Calculated properties

- InGaPAs in P3m1: PBE average volume per atom 25.2 Å^3/atom
- klockmannite CuSe: r²SCAN average volume per atom 19.9 Å^3/atom [expt.: volume 19.31 Å³/atom (diffraction)]